Computed values

crystal	symmetry	case	functional	remark	result	measured
MgHfPtZn	F-43m	at 10 GPa	optPBE-vdW	-	lowest optical-branch frequency at the BZ center (negative for an imaginary mode) 113.9 cm^-1	-
WF3	C2/m	+1.6% biaxial strain in the (001) plane	HISS	-	calculated band gap 1.31 eV	-
CsScTe2	C2/c	-	LDA	-	CBM effective mass 1.61 m_e	-
FeSi-type PtAl	-	-	r²SCAN	-	average DOS within approximately ±0.2 eV of the Fermi level 0.199 states/eV per atom	-
La2InSbTe6	Cm	-	r2SCAN+D3(BJ)	-	V/N 36.9 Å³ per atom	-
Y2Pd2PBiO2	P4mm	-	GGA-PBEsol	-	compression modulus 72 GPa	-
TiRh2Al	P4/mmm	-	GGA-PBEsol	-	formation energy from the elements -0.93 eV atom⁻¹	-
h-BN	P63/mmc	+3.6% shear strain between [11-20] and [0001]	rVV10	doubtful: differences from other cells or methods may come from unequal k-meshes, smearings or other settings; without LO-TO splitting	maximum zone-center phonon frequency (no LO-TO splitting) 1324 cm^-1	unstrained BN (hexagonal, P63/mmc): highest zone-centre phonon = 1370 cm⁻¹ (Lorentz oscillator parameters from literature infrared data)
Mo4S7Te	R3m	-	HSE	doubtful: the run may have ended in a false, metastable or unconverged electronic or spin state	lowest optical-branch frequency at the BZ center (negative for an imaginary mode) -365.2 cm^-1	-
VPd2Au	P4/mmm	uniaxial strain ε = -1.5% along [100]	r²SCAN	-	lowest optical-branch frequency at the BZ center (negative for an imaginary mode) 67.83 cm^-1	-
magnesium peroxide (MgO2)	Immm	-	GGA-PBEsol	-	calculated E_g^dir 2.844 eV	MgO2 (Pa-3): optical gap = 4.41 eV (nanostructure, UV-Vis absorption)
BaBi2B2O7	R32	-	SevenNet-l3i5+D3(BJ) (machine-learned potential)	without LO-TO splitting	maximum zone-center phonon frequency (no LO-TO splitting) 893 cm^-1	-
wurtzite zinc(II) oxide	-	+1.5% [0001]/[11-20] shear strain	GGA-PBEsol	without LO-TO splitting	maximum zone-center phonon frequency (no LO-TO splitting) 532 cm^-1	ZnO (P63mc): highest zone-centre phonon = 552 cm⁻¹ (the silent B1 mode, at 10 K, by inelastic neutron scattering, on a single crystal)
SrPdO3	P6_322	-	GGA-PBEsol	doubtful	CBM effective mass 2.13 m_e	-
TaMoSe2Te2	P3m1	-	rVV10	-	lowest optical-branch frequency at the BZ center (negative for an imaginary mode) 18.69 cm^-1	-
La4Ga2Al4SnGe	Imm2	-	r2SCAN+SOC	-	formation energy from the elements -0.72 eV atom⁻¹	-
K2Na2SiO4	C2/m	-	SevenNet-l3i5+D3(BJ) (machine-learned potential)	-	lowest optical-branch frequency at the BZ center (negative for an imaginary mode) -277.5 cm^-1	-
Ba2RuAlO6	Fm-3m	-	v2-sregTM	not the ground state	calculated band gap 0.24 eV	-
TaRuPtCu	Pmmm	-	GGA-PBEsol	-	calculated band gap 0.00 eV	-
HfTi3N4	Pmmm	-	r2SCAN+SOC	-	formation energy from the elements -1.91 eV atom⁻¹	-
AuAs3O8	C2/m	-	r²SCAN	-	formation energy from the elements -0.99 eV atom⁻¹	-
zirconium monoboride (ZrB)	Cmcm	-	GGA-PBEsol	-	V/N 13.2 Å³ per atom	-
TaNb3Ru2	Amm2	-	HSE	-	V/N 16.3 Å³ per atom	-
Ba3Sc4O9	R-3m	-	GGA-PBEsol	doubtful	CBM effective mass 1.64 m_e	-
magnesium tin nitride (MgSnN2)	I-42d	-	RPA@r2SCAN	-	formation energy from the elements -0.47 eV atom⁻¹	-
Mg2Hg4Se5Te	P3m1	-	GGA-PBEsol	-	lowest optical-branch frequency at the BZ center (negative for an imaginary mode) 15.04 cm^-1	-
YSc2Rh3Ni3In3	Imm2	-	GGA-PBEsol	-	isotropic aggregate V_P 4.562 km s⁻¹; transverse sound velocity v_t of the polycrystalline aggregate 1.839 km s⁻¹; Debye temperature from elastic wave velocities 245.6 K	-
VW	Fd-3m	-	LDA	-	V/N 14.1 Å³ per atom	-
Al4PAs2Sb	P-42m	-	GFN1-xTB (tight binding)	-	Voigt–Reuss–Hill shear modulus 25.37 GPa; Young's modulus E in the Hill approximation 67.92 GPa; elastic stiffness coefficient c11 93.34 GPa; elastic stiffness coefficient c12 57.54 GPa; elastic stiffness coefficient c13 58.64 GPa; elastic stiffness coefficient c33 95.37 GPa	-
Y2RuCo3	R-3m	-	MACE-MPA-0 (machine-learned potential)	without LO-TO splitting	maximum zone-center phonon frequency (no LO-TO splitting) 216 cm^-1	-
HSbS2	C2/m	(010)-plane biaxial strain: +2.4%, cell clamped out of plane	BEEF-vdW	-	lowest optical-branch frequency at the BZ center (negative for an imaginary mode) -48.68 cm^-1	-
Ta4V4Al3Sn	P2/m	-	GGA-PBEsol	-	average DOS within approximately ±0.4 eV of the Fermi level 0.831 states/eV per atom; Voigt–Reuss–Hill shear modulus 99.95 GPa; Young's modulus E in the Hill approximation 253.5 GPa; ω_max(Γ) of the simulation cell 510.2 cm^-1; ΔH_mix relative to TaVSn (Imma) and TaVAl (Imma) -11.89 meV atom⁻¹; ν_H 0.268	-